Simulation summary

compound & space group & case & theory & remark & result & observed \\
\hline
Sc3GaAl2N6 & P3m1 & P substituting for N (site 6 of 6), 1 in 18 & HSE & - & calculated widest gap near the Fermi level 3.590 eV; calculated gap between filled and empty levels 3.590 eV & - \\
trigonal LaPtSn intermetallic & No. 157 & neutral missing La atom, 27-atom supercell, referenced to the pure elements & PET-OMAD-S (machine-learned potential) & - & formation energy 3.3 eV & - \\
tetragonal NiAg8 intermetallic & No. 139 & (110)-oriented surface, 12.0 Å thick & DFT-LDA & - & calculated band gap 0.0 eV & - \\
tetragonal Ti2ZnSn intermetallic & No. 123 & - & r²SCAN & - & lattice constant a 4.052 Å; lattice constant c 4.153 Å & - \\
rhombohedral Ti2VMo2 intermetallic & No. 166 & - & HSE & - & calculated band gap 0.0 eV & - \\
tetragonal TiAgAl2 intermetallic & No. 119 & - & HLE17 & - & calculated band gap 0.0 eV & - \\
CrB-type ZrSi & - & - & PBEsol+SOC & - & density of states within about 0.4 eV of the Fermi level 0.345 states/eV per atom & - \\
alpha-Co2Si & - & - & MACE-MPA-0 (machine-learned potential) & - & volume 11 Å³/atom & volume = 10.89 Å³/atom (diffraction) \\
stannite Cu2ZnGeS4 & No. 121 & Fe at the Cu position, 1 in every 10 substituted & HSE & doubtful & calculated widest gap near the Fermi level 0.946 eV & undoped Cu2ZnGeS4 (stannite, I-42m): band gap = 2.25 eV (300 K, direct) \\
ordered SnS1.5Te0.5 & - & atomically thin sheet & HSE & doubtful & electron affinity 5.5 eV & - \\
hexagonal Y6MnSn2 intermetallic & No. 189 & - & MACE-MPA-0 (machine-learned potential) & - & formation energy -0.4 eV/atom & - \\
tetragonal Ag1 Cu2 Sb1 Se4 & No. 121 & Bi at the Sb position, 1 in every 4 substituted & HSE & - & density of states within about 0.4 eV of the Fermi level 0.150 states/eV per atom & - \\
tetragonal Ge1 Se2 & No. 122 & Bi at the Ge position, 1 in every 16 substituted & PET-OMat-S (machine-learned potential) & - & substitution energy 1.0 eV & - \\
Ta3Co6AsP5 & C2/m & close pair & HSE & doubtful: it includes the strain energy of another functional's geometry & interaction energy of the pair (negative for attraction) -0.035 eV & - \\
half-Heusler TiPtGe & - & Lu at the Pt position, doped with 25% lutetium & BLYP & doubtful: the moment doesn't fit the electron count, so bands are partly filled on this k-mesh & net spin moment of the cell 0.812 μB; largest spin moment on one atom 0.155 μB & - \\
monoclinic ordered GaP0.375As0.625 & No. 8 & - & HSE & - & calculated widest gap near the Fermi level 1.868 eV; calculated gap between filled and empty levels 1.868 eV & - \\